Calculated properties

* F12 Na6 Pd1 (P-1, triclinic): r²SCAN cell volume per atom 13.4 Å3/atom
* Ni5Ir (Cm): r²SCAN cell volume per atom 11.3 Å3/atom
* Ag2 Al1 Mg2 Zn5 (P4/mbm, tetragonal): r²SCAN cell volume per atom 16.8 Å3/atom
* KCdPuTe3 (Cmcm): r2SCAN+rVV10 cell volume per atom 34.7 Å3/atom
* Cr1 Cu1 Rb1 S1 Te2 (P2<sub>1</sub>/m, monoclinic): r2SCAN+rVV10 cell volume per atom 25.7 Å3/atom
* Al1 La1 Pt1 Si2 (I4mm, tetragonal): r²SCAN cell volume per atom 19.1 Å3/atom
* Mg6Sb2PN (Fm-3m): r²SCAN cell volume per atom 19.3 Å3/atom
* Ir1 P3 Si3 (P2<sub>1</sub>, monoclinic): r²SCAN cell volume per atom 16.7 Å3/atom
* Ge1 In2 Li2 S6 (Cc, monoclinic): r²SCAN cell volume per atom 23.0 Å3/atom; vs measured: volume 22.29 Å³/atom (296 K, diffraction)
* Br6 Np1 Pb1 Tl1 (Cc, monoclinic): r2SCAN+rVV10 cell volume per atom 33.5 Å3/atom
* Ba1 Sn1 Y1 (P4/nmm, tetragonal): r²SCAN cell volume per atom 37.8 Å3/atom
* F6 Li1 Sr1 Tl1 (P312, trigonal): r²SCAN cell volume per atom 15.1 Å3/atom
* Ag1 Al4 Ge3 Sr2 (P-4m2, tetragonal): r²SCAN cell volume per atom 21.6 Å3/atom
* Pt3 Ti2 Zn2 (R-3m, rhombohedral): r²SCAN cell volume per atom 16.1 Å3/atom
* C<sub>13</sub>H<sub>14</sub>N<sub>2</sub>O<sub>4</sub>S<sub>2</sub> (P2<sub>1</sub>, monoclinic): r2SCAN+rVV10 cell volume per atom 9.6 Å3/atom
* VMoRh2 (P4/mmm): r²SCAN cell volume per atom 13.9 Å3/atom
* In3 Se4 (C2/m, monoclinic): r2SCAN+rVV10 cell volume per atom 25.8 Å3/atom
* Ag2 As1 S2 (Pc, monoclinic): r²SCAN cell volume per atom 21.5 Å3/atom; vs measured: volume 21.05 Å³/atom (diffraction)
* Ag1 La6 Te5 (C2/m, monoclinic): r2SCAN+rVV10 cell volume per atom 33.3 Å3/atom
* Ag1 Mg5 Y4 (C2/m, monoclinic): r²SCAN cell volume per atom 25.8 Å3/atom
* Ho1 Na2 S4 Sb1 (P2/m, monoclinic): r²SCAN cell volume per atom 22.6 Å3/atom
* Nb1 Se2 Te1 (P2/m, monoclinic): r2SCAN+rVV10 cell volume per atom 25.7 Å3/atom
* ordered MnI<sub>2.5</sub>Cl<sub>0.5</sub> (Pm, monoclinic): r2SCAN+U+rVV10 cell volume per atom 34.0 Å3/atom
* Cl4 I2 Re1 Tl2 (C2/m, monoclinic): r2SCAN+rVV10 cell volume per atom 29.9 Å3/atom